First-principles data

Calculations on PtAg (P-6m2) with vdW-DF3-opt1 yield a V/N of 15.9 Å3/atom.

With DFT-PBEsol, we obtain for monoclinic Al3Ag (P2_1/m, no. 11) a V/N of 16.2 Å3/atom.

With HSE12s, we obtain for tetragonal SnMoW (I4/mmm, no. 139) (+0.5% biaxial strain in the (001) plane) a V/N of 18.5 Å3/atom.

Calculations on tetragonal Au4MnHf (P4/mmm, no. 123) with DFT-PBEsol yield a V/N of 17.1 Å3/atom.

With r2SCAN+SOC, we obtain for monoclinic SnAu2MgSe3Te (Cm, no. 8) a V/N of 28.3 Å3/atom.

With DFT-PBEsol, we obtain for orthorhombic Cu3Rh (Cmmm, no. 65) a V/N of 12.0 Å3/atom.

With SevenNet-0+D3(BJ) (machine-learned potential), we obtain for tetragonal Sr2LiAsO (P4/mmm, no. 123) a V/N of 20.8 Å3/atom.

With DFT-r2SCAN, we obtain for rhombohedral ordered LaAl0.5In0.5O3 (R-3, no. 148) a V/N of 12.4 Å3/atom.

Measurements on SrO (Fm-3m) find a volume of 17.01 Å³/atom (diffraction). Calculations on hexagonal SrO (strontium oxide) (P6_3/mmc, no. 194) (started as wurtzite) with DFT (LDA) yield a V/N of 19.4 Å3/atom.

With DFT (LDA), we obtain for cubic Cd2LaMg (Fm-3m, no. 225) a V/N of 23.6 Å3/atom.

With DFT-r2SCAN, we obtain for cubic TaTlBa2O6 (Fm-3m, no. 225) (-1.6% uniaxial strain along [001]) a V/N of 14.9 Å3/atom.

Experiment gives Na3SbS4 (P-421c) a volume of 23.39 Å³/atom (diffraction). With DFT-HSE06, we obtain for Na3SbS4 (P-43m) a V/N of 28.9 Å3/atom.

Calculations on monoclinic Al2SeSTe (Cc, no. 9) with vdW-DF3-opt1 yield a V/N of 26.4 Å3/atom.

In the lab, unstrained Ta4Ba5O15 (P-3m1) shows a volume of 14.23 Å³/atom (diffraction). With r2SCAN50, we obtain for hexagonal perovskite Ta4Ba5O15 (-0.8% uniaxial strain along [1-100]) a V/N of 14.0 Å3/atom.

With DFT-PBEsol, we obtain for triclinic ordered BaSrTiTe3.5Se0.5 (P1, no. 1) (at 4 GPa) a V/N of 30.2 Å3/atom.

Measurements on KInW2O8 (P-3c1) find a volume of 17.56 Å³/atom (diffraction). With PET-OMat-S (machine-learned potential), we obtain for KInW2O8 (P-3m1) a V/N of 19.1 Å3/atom.

Calculations on rhombohedral WNb2B6 (R-3m, no. 166) with DFT-HSE06 yield a V/N of 9.0 Å3/atom.

With DFT-PBEsol, we obtain for Na4Hg4Te3Se (Cm) a V/N of 30.5 Å3/atom.

With DFT-r2SCAN, we obtain for tetragonal Al2Mo (P4/mmm, no. 123) a V/N of 19.0 Å3/atom.

Calculations on rhombohedral In2LaKBr6 (R3, no. 146) with HISS+SOC yield a V/N of 40.9 Å3/atom.

With DFT-PBEsol, we obtain for monoclinic Cs6H4IBr (C2/m, no. 12) a V/N of 37.1 Å3/atom.

In the lab, NiTe (P63/mmc) shows a volume of 18.45 Å³/atom (diffraction). Calculations on NiAs-type nickel(II) telluride (P6_3/mmc, no. 194) with SevenNet-0 (machine-learned potential) yield a V/N of 18.5 Å3/atom.

Calculations on tetragonal ordered GaMo0.5W0.5O4F (P-4m2, no. 115) (+1.6% uniaxial strain along [100]) with PET-OMat-S+D3(BJ) (machine-learned potential) yield a V/N of 13.5 Å3/atom.

Calculations on trigonal RuV2 (P-3m1, no. 164) with DFT-PBEsol yield a V/N of 13.0 Å3/atom.

Calculations on tetragonal HgNaKTe2 (I-4m2, no. 119) with WC yield a V/N of 32.1 Å3/atom.

With DFT-r2SCAN, we obtain for trigonal RhLiRb2Br6 (P-3m1, no. 164) (+1% uniaxial strain along [11-20]) a V/N of 30.5 Å3/atom.

With DFT-PBEsol, we obtain for monoclinic Ga2InSbAs2 (Cm, no. 8) a V/N of 26.4 Å3/atom.

With DFT (LDA), we obtain for hexagonal SnAuBa (P-6m2, no. 187) a V/N of 28.3 Å3/atom.

With SCAN+rVV10, we obtain for orthorhombic HfLiNO (Pmmn, no. 59) a V/N of 10.4 Å3/atom.

With DFT (LDA), we obtain for monoclinic ordered K0.5Rb0.5AlS2 (Pm, no. 6) a V/N of 28.0 Å3/atom.

Calculations on cubic Si4C3Ge (P-43m, no. 215) (+0.5% biaxial strain in the (001) plane) with DFT-PBEsol yield a V/N of 12.7 Å3/atom.

Calculations on orthorhombic In2AuPd (Immm, no. 71) with optPBE-vdW yield a V/N of 19.8 Å3/atom.